Simulation summary

Crystal	Symmetry	experimental value	Method	Remark	Formation enthalpy [eV/atom]
InHgPSe	R3m	-	WC	-	-0.23
Zn$_{3}$Mg$_{2}$SeTe$_{4}$	R3m	-	r2SCAN meta-GGA	-	-0.83
AlAuLaSi2	I4mm	-	r2SCAN meta-GGA	-	-0.56
V3Pd6Zn2Cd	Cmmm	-	DFT (PBEsol)	-	-0.35
Fe3Ni5	P2/m	-	DFT-LDA	doubtful: it includes the strain energy of another functional's geometry	0.00
Ti4Mn	I4/m	-	SevenNet-l3i5 (machine-learned potential)	-	-0.16
MgYZn2Al	I-4m2	-	r2SCAN meta-GGA	-	-0.36
Zr$_{3}$SiO	Cmcm	-	DFT (PBEsol)	-	-1.62
Al$_{2}$SiS	I-42d	-	MS2	doubtful: it includes the strain energy of another functional's geometry	-0.46
Ru$_{3}$Mn$_{3}$NbTa$_{2}$Ti$_{3}$	Cmm2	-	PET-OMat-S (machine-learned potential)	-	-0.45
AlPt2In	Cmcm	-	DFT (PBEsol)	-	-0.67
Ir$_{2}$B	Pnnm	-	DFT (PBEsol)	-	-0.03
Al$_{3}$In$_{5}$Sb$_{8}$	Cm	-	DFT (PBEsol)	-	-0.08
ZrHf$_{2}$S$_{2}$Se$_{4}$	P3m1	-	MS1	doubtful: it includes the strain energy of another functional's geometry	-1.46
HgZnPd$_{4}$Ca$_{4}$	C2/m	-	rev-vdW-DF2	doubtful: it includes the strain energy of another functional's geometry	-0.69
Al$_{6}$Ti$_{3}$ZrHf$_{2}$	C2/m	-	HSE06 hybrid DFT	-	-0.43
PtSrF	R-3m	-	r2SCAN+rVV10	doubtful: it includes the strain energy of another functional's geometry	-2.44
Al$_{4}$In$_{2}$As$_{3}$PSb$_{2}$	C2	-	TPSS	doubtful: it includes the strain energy of another functional's geometry	-0.28
BiHgCsF$_{6}$	P3	-	r2SCAN meta-GGA	-	-2.35
Cu$_{2}$GeO$_{2}$	C2/c	-	DFT (PBEsol)	-	-0.70
Ni$_{8}$MoCr	P4/m	-	PET-OMat-S (machine-learned potential)	-	-0.06
lead(II) selenide (PbSe)	P6$_{3}$mc	PbSe (Fm-3m): formation enthalpy -102.9 kJ/mol, or -0.5332 eV/atom (298 K)	DFT-LDA	doubtful: it includes the strain energy of another functional's geometry	-0.29
vacancy-ordered double perovskite rubidium hexachlorotitanate	-	formation enthalpy -1778 kJ/mol (powder, 298.15 K, National Bureau of Standards evaluation of solution calorimetry and decomposition pressures)	MS-B86bl	-	-1.81
RhKSSe	R3m	-	PET-MAD-S 1.6 (machine-learned potential)	-	-0.91